DFT results

AlHfInMgO₆ [R3] | MVS | calculated band gap: 4.9 eV
AsS₂ [C2/m] | HSE06+D3 | cell volume per atom: 21 Å³ per atom
Ta₄V [I4/m] | DFT (PBEsol) | DOS within ~0.2 eV of EF: 1.464 states/eV per atom
Ba3GaAlSn2 [Imm2] | DFT (PBEsol) | compression modulus: 34 GPa
BaF₂Mg [R3̄m] | PET-MAD-S 1.6 (machine-learned potential) | compression modulus: 49 GPa
C₄H₂₀Al₄Cl₂P₂O₆ [P1̄] | rVV10 (remark: doubtful: the cell isn't fully relaxed; without LO-TO splitting) | maximum zone-center phonon frequency (no LO-TO splitting): 3533 1/cm
USi3 [Pm-3m] | DFT (r2SCAN) | cell volume per atom: 16 Å³ per atom [expt.: volume 16.36 Å³/atom (diffraction)]
ordered Ga₀.₈Al₀.₂As [I4̄], +1.5% biaxial strain in the (001) plane | DFT (LDA) (remark: without LO-TO splitting) | maximum zone-center phonon frequency (no LO-TO splitting): 346 1/cm
Al₁₂CuPt [R3̄] | TM | DOS within ~0.4 eV of EF: 0.375 states/eV per atom
CoTaTe₂ [P2₁/c], at 6 GPa | r2SCAN+D3(BJ) | DOS within ~0.4 eV of EF: 0.669 states/eV per atom
Cr₄Se₈Ti [P3̄m1] | SevenNet-l3i5 (machine-learned potential) | frequency of the lowest Γ-point optical mode (negative values denote imaginary frequencies): -54.51 1/cm
GeMnO₂ [P4/nmm] | rev-vdW-DF2 | cell volume per atom: 14 Å³ per atom
RbMg4Sb3 [P4/mmm], +0.5% uniaxial strain along [001] | DFT (r2SCAN) | electron effective mass: 0.38 m_0
P₂Zn [Pna2₁] | DFT (PBEsol) | cell volume per atom: 19 Å³ per atom [expt.: P2Zn (P41212): volume 19.99 Å³/atom (diffraction)]
CaBi2TiO6 [R3], at 4 GPa | hybrid DFT (HSE06) | calculated lowest direct band-gap energy E_dir: 4.166 eV | hole eff. mass (directional harmonic avg.): 1.930 m_0
Ni₅Pd₃ [P4/mmm] | DFT (r2SCAN) | magnetization M: 0.6 μB per atom
Co₃CuNi₃ [Cm] | DFT (r2SCAN) | cell volume per atom: 11 Å³ per atom
Cr4AlN3 [P63/mmc] | DFT (r2SCAN) | ΔEf: -0.6 eV/atom
NiO₆Y₂Zn [C2/m] | DFT (PBEsol) | ΔEf: -2.3 eV/atom
PtS [P42/mmc] | GW (G0W0@PBE) | calculated lowest direct band-gap energy E_dir: 1.215 eV [expt.: band gap 0.64 eV (tetragonal, B17, polycrystal, thermal gap, p-type)]
AgHfZr₂ [P4/mmm], +1% biaxial strain in the (110) plane | OFR2 | DOS within ~0.2 eV of EF: 0.807 states/eV per atom | mean Fermi velocity ⟨vF⟩: 2.701 10⁵ m/s | E_strained − E_unstrained: 1.543 meV per atom | average in-plane stress (tensile positive): 1.277 GPa
CrNi₃Pt₄ [I4/mmm], -3.6% uniaxial strain along [001] | PBEsol+DMFT | calculated band gap: 0.0 eV
Ba2Sr2LiZn [Amm2], on the lattice of Ba2Ca2LiZn | DFT (PBEsol) | DOS within ~0.2 eV of EF: 1.153 states/eV per atom
GaHf₂Mn₃ [R3̄m], at 5 GPa | DFT (PBEsol) | cell volume per atom: 14 Å³ per atom